First-principles data

anti-ReO3 copper nitride, (110) in-plane biaxial strain of -0.8% | PET-OMAD-S+D3(BJ) (machine-learned potential) | mean atomic volume 12.9 A^3/atom; vs expt.: unstrained Cu3N (Pm-3m): volume = 13.87 Å³/atom (diffraction)
YTaN2O (space group P4mm) | BEEF-vdW (remark: doubtful) | direction-averaged hole mass m_h (harmonic mean) 0.695 m₀
Rh5Ni3 (space group P4/mmm, tetragonal) | PBEsol+DMFT | calculated energy gap 0.00 eV
CuO (space group Cmce), +1% uniaxial strain along [100] | r2SCAN | average DOS within approximately ±0.2 eV of the Fermi level 0.613 states/eV per atom | strain energy per atom 0.875 meV/atom | uniaxial stress (tension positive) 2.448 GPa